First-principles data

| Compound | Symmetry | Case | Theory | Remark | Result | experiment |
|---|---|---|---|---|---|---|
| cubic IrCo2Ga | F-43m | Mn dopant on a Co site (next to 4 Co and 4 Ir), x_Mn = 6.25% | r2SCAN | - | DOS within ~0.4 eV of E_F 0.516 states/eV per atom; electron spin polarization in an energy window around E_F -40.18 %; cell spin magnetic moment 31.05 μ_B; maximum atom-resolved spin moment 3.478 μ_B | - |
| rhombohedral ordered Na0.8Li0.2I | R-3m | - | HSE06 | - | calculated largest spacing between adjacent energy levels near the Fermi level 4.720 eV; calculated E_gap (HOMO-LUMO) 4.720 eV | - |
| monoclinic Pd3InSn2 | C2/m | Cd dopant on an In site, 1 of 6 replaced | HSE06 | - | substitutional energy 0.46 eV | - |
| hexagonal ditungsten trinitride | - | O dopant on a N site (3-fold site), 1 of 24 replaced | vdW-DF-C09 | doubtful: it includes the strain energy of another functional's geometry | substitutional energy -2.78 eV | - |
| orthorhombic copper germanate | Pmma | Nb dopant on a Ge site, 1 of 6 replaced | r2SCAN | not the ground state | calculated largest spacing between adjacent energy levels near the Fermi level 0.887 eV; calculated E_gap (HOMO-LUMO) 0.000 eV | undoped CuGeO3 (Pmma): optical gap = 3.5 eV (roughly, at an unstated temperature, from the absorption edge) |
| orthorhombic TiMoNi2Al4 | Pmm2 | neutral Mo antisite on the Ti site, pure-element reservoirs, 32-atom supercell | r2SCAN | - | ΔE_f 0.64 eV | - |
| monoclinic Hf3S4Te2 | C2/m | Bi dopant on a Hf site (5-fold site), 1 of 9 replaced | PET-OMAD-S (machine-learned potential) | doubtful: it includes the strain energy of another functional's geometry | substitutional energy 3.74 eV | - |
| VMnCo2 | Fm-3m | - | r2SCAN | - | unit cell dimension a 5.747 Å; crystal density 7.828 g cm⁻³; average nearest-neighbor distance 2.489 Å; average distance between V and its 8 nearest neighbours 2.489 Å | - |
| cubic Y4PtGa12 | Im-3m | Sn dopant on a Ga site (12-fold site), 1 of 24 replaced | PET-MAD-S 1.6 (machine-learned potential) | - | substitutional energy 0.65 eV | - |
| hexagonal CoNiGe (10-10) surface | P-62m | thickness t = 17.1 Å | PBEsol | doubtful | WF 4.97 eV | - |
| monoclinic WTiMo2Se8 | Cm | S dopant on a Se site (site 4 of 8), 1 of 16 replaced | GFN1-xTB (tight binding) | doubtful: it relaxed to a cell whose proportions differ from the given one's by over 8% | DOS within ~0.4 eV of E_F 0.473 states/eV per atom | - |
| Au2Zn2In | I4/mmm | neutral Au-on-Zn antisite, 25-atom cell, from the pure elements | PET-OMAD-S (machine-learned potential) | - | ΔE_f 0.20 eV | - |
| tetragonal MgTl2SiTe4 (100) surface | I-42m | thickness t = 4.2 Å | r2SCAN+SOC | - | ionization energy 5.43 eV | - |
| PtTe5 | - | (100) film, about 10 Å thick | HSE12s+SOC | - | calculated VBM–CBM gap 0.00 eV | - |
| PdAg5 | Cmmm | (100) surface, 6.1 Å film | HSE06 | - | DOS within ~0.2 eV of E_F 0.259 states/eV per atom | - |
| tetragonal CoTi2Si2 | P4/mbm | neutral Si vacancy, cell size N_atoms = 30 | PBEsol | - | DOS within ~0.4 eV of E_F 0.661 states/eV per atom | - |
| cubic CrMn2Ni (110) surface | Fm-3m | thickness t = 6.0 Å | r2SCAN | - | surface energy 1.71 J/m^2 | - |
| L12 VCo3 | - | Nb dopant on a Co site, x_Nb = 8.33% | HSE06 | - | DOS within ~0.4 eV of E_F 0.497 states/eV per atom | - |
| tetragonal Hf5Te4 | I4/m | Mn dopant on a Hf site (13-fold site), 1 of 15 replaced | PET-OMat-S (machine-learned potential) | - | substitutional energy 1.39 eV | - |
| monoclinic USeO5 | P21/m | - | HSE06+D3(BJ) | - | calculated VBM–CBM gap 4.08 eV | - |
| Na2LaReN4 | C2 | - | HSE06 | - | calculated VBM–CBM gap 2.75 eV | - |
| monoclinic MgPbSSe | P2/m | neutral Mg antisite on the Pb site (next to 2 S and 4 Se), pure-element reservoirs, 32-atom supercell | WC | doubtful: it includes the strain energy of another functional's geometry | ΔE_f -1.42 eV | - |
| monoclinic lithium cuprate (Li2CuO2) | C2/m | S dopant on an O site, 1 of 12 replaced | r2SCAN0 | - | calculated E_gap (HOMO-LUMO) 3.678 eV; cell spin magnetic moment 6 μ_B; maximum atom-resolved spin moment 0.756 μ_B | - |
| InAl4P4Sb | R3m | neutral P vacancy (site 4 of 4), 40-atom cell | HLE17 | doubtful: the moment doesn't fit the electron count, so bands are partly filled on this k-mesh | calculated largest spacing between adjacent energy levels near the Fermi level 0.227 eV; calculated E_gap (HOMO-LUMO) 0.000 eV | - |
| MoCo | Pmma | - | PBEsol | - | V/N 12.5 Å³ per atom | - |
| TiSn2S2Te3Se | Cm | - | rev-vdW-DF2 | - | calculated VBM–CBM gap 0.00 eV | - |
| tetragonal CaCoNiSi2 (100) surface | I-4m2 | thickness t = 7.7 Å | PBEsol | - | WF 4.07 eV | - |
| trigonal NdAlSi2 | P-3m1 | - | r2SCAN | - | calculated VBM–CBM gap 0.00 eV | - |
| orthorhombic Pt3Ni7 | Pmm2 | Cu dopant on a Ni site (site 3 of 7), 1 of 28 replaced | r2SCAN | - | DOS within ~0.4 eV of E_F 1.091 states/eV per atom; electron spin polarization in an energy window around E_F -61.90 %; cell spin magnetic moment 24.43 μ_B; maximum atom-resolved spin moment 0.869 μ_B | - |
| triclinic silica (SiO2) | P-1 | Be dopant on a Si site (site 1 of 2), 1 of 12 replaced | r2SCAN | - | unit cell dimension a 4.880 Å; lattice parameter b 7.402 Å; c-axis lattice parameter 7.416 Å; mean dopant–neighbour distance over the 4 closest atoms 1.585 Å; relative change in mean atomic volume 3.340 % | - |
| cubic ordered Hf0.5Zr0.5Zn2 | F-43m | Al dopant on a Zn site, 1 of 16 replaced | r2SCAN+SOC | - | DOS within ~0.4 eV of E_F 0.888 states/eV per atom | - |
| tetragonal Yb2Au2Pb | P4/mbm | Sn dopant on a Pb site, 1 of 6 replaced | SG4 | - | DOS within ~0.4 eV of E_F 0.430 states/eV per atom | - |